## Ag2CdSnTe3Se [Cm]
PET-MAD-S 1.6 (machine-learned potential) results
remark: without LO-TO splitting
highest zone-center phonon frequency: 199 cm-1

## TiNbC2 [Pmm2]
GGA-PBEsol results
remark: without LO-TO splitting
highest zone-center phonon frequency: 571 cm-1

## AuAg2 [C2/m], -2.25% biaxial strain in the (001) plane
GGA-PBEsol results
remark: without LO-TO splitting
highest zone-center phonon frequency: 182 cm-1

## Rb2CsNbO4 [I-42m]
SG4 results
remark: without LO-TO splitting
highest zone-center phonon frequency: 796 cm-1

## Ta2Al3In [Fmmm]
HSE results
remark: without LO-TO splitting
highest zone-center phonon frequency: 356 cm-1

## KAgSnCl6 [P312]
HSE results
remark: without LO-TO splitting
highest zone-center phonon frequency: 301 cm-1

## γ′-Ni3Al [Pm-3m], +1% uniaxial strain along [001]
r²SCAN results
remark: without LO-TO splitting
highest zone-center phonon frequency: 345 cm-1

## In3Al2P4Sb [Imm2], -0.8% uniaxial strain along [100]
r²SCAN results
remark: without LO-TO splitting
highest zone-center phonon frequency: 414 cm-1

## InGeCrF6 [P3]
r2SCAN+rVV10 results
remark: doubtful; without LO-TO splitting
highest zone-center phonon frequency: 576 cm-1

## LaPdGe2Si [I4mm], +2% biaxial strain in the (100) plane
HSE results
remark: without LO-TO splitting
highest zone-center phonon frequency: 325 cm-1

## RhPt2Sn [P4/mmm], +1.2% uniaxial strain along [110]
GGA-PBEsol results
remark: without LO-TO splitting
highest zone-center phonon frequency: 203 cm-1

## manganese disilicide (MnSi2) [P6222]
GGA-PBEsol results
remark: without LO-TO splitting
highest zone-center phonon frequency: 470 cm-1

## SiGe [Pmm2]
r²SCAN results
remark: without LO-TO splitting
highest zone-center phonon frequency: 477 cm-1
experimental value: Si0.5Ge0.5 (diamond-type random alloy, Fd-3m): highest zone-centre phonon = 490 cm⁻¹ (film, 300 K, Raman scattering)

## B2NAs [R3m]
r²SCAN results
remark: without LO-TO splitting
highest zone-center phonon frequency: 1093 cm-1

## HfCoGe2 [P4/nmm], +4.5% biaxial strain in the (110) plane
HSE results
remark: without LO-TO splitting
highest zone-center phonon frequency: 319 cm-1

## CdI2-type silicon(IV) sulfide, +2.25% uniaxial strain along [11-20]
PET-OMAD-S+D3(BJ) (machine-learned potential) results
remark: without LO-TO splitting
highest zone-center phonon frequency: 570 cm-1
experimental value: unstrained SiS2 (bulk chain structure of edge-sharing tetrahedra, Ibam): highest zone-centre phonon = 630 cm⁻¹ (Raman)

## LiYAg2P2 [P-3m1]
MACE-MPA-0 (machine-learned potential) results
remark: without LO-TO splitting
highest zone-center phonon frequency: 317 cm-1

## HgAl4As4Se [R3m]
PET-OMAD-S+D3(BJ) (machine-learned potential) results
remark: without LO-TO splitting
highest zone-center phonon frequency: 393 cm-1

## KAuCl2 [R-3m]
r²SCAN results
remark: without LO-TO splitting
highest zone-center phonon frequency: 337 cm-1

## Ga3AlN4 [R3m], +0.8% uniaxial strain along [11-20]
GGA-PBEsol results
remark: without LO-TO splitting
highest zone-center phonon frequency: 761 cm-1

## Cu2GaAlSe4 [I-4], +5.4% shear strain between [110] and [001]
GGA-PBEsol results
remark: without LO-TO splitting
highest zone-center phonon frequency: 349 cm-1

## B2PAs [Pmc21]
GGA-PBEsol results
remark: without LO-TO splitting
highest zone-center phonon frequency: 769 cm-1

## SnTeS4 [C2/m]
PET-OMAD-S+D3(BJ) (machine-learned potential) results
remark: without LO-TO splitting
highest zone-center phonon frequency: 329 cm-1

## tin monotelluride (SnTe) [Pnma], at 2 GPa
rVV10 results
remark: without LO-TO splitting
highest zone-center phonon frequency: 135 cm-1

## MgCd2ZnO4 [R3m], +1.8% shear strain between [0001] and [11-20]
GGA-PBEsol results
remark: without LO-TO splitting
highest zone-center phonon frequency: 589 cm-1

## PbAs2Te4 [R-3m], on the lattice of GeAs2Te4
r2SCAN+rVV10 results
remark: without LO-TO splitting
highest zone-center phonon frequency: 204 cm-1

## CdN2 [P6/mmm]
GGA-PBEsol results
remark: without LO-TO splitting
highest zone-center phonon frequency: 2265 cm-1

## L12 Ni3Sn
PET-MAD-S 1.6 (machine-learned potential) results
remark: without LO-TO splitting
highest zone-center phonon frequency: 253 cm-1

## cesium titanium(IV) chloride (Cs2TiCl6) [P-3m1]
r²SCAN results
remark: without LO-TO splitting
highest zone-center phonon frequency: 318 cm-1

## Sc2YAl2N5 [R3m]
SevenNet-0+D3(BJ) (machine-learned potential) results
remark: without LO-TO splitting
highest zone-center phonon frequency: 697 cm-1

## K6OTe2 [Fm-3m]
r2SCAN+D3(BJ)-ATM results
remark: without LO-TO splitting
highest zone-center phonon frequency: 343 cm-1

## InAl4P2Sb3 [R3m]
r²SCAN results
remark: without LO-TO splitting
highest zone-center phonon frequency: 426 cm-1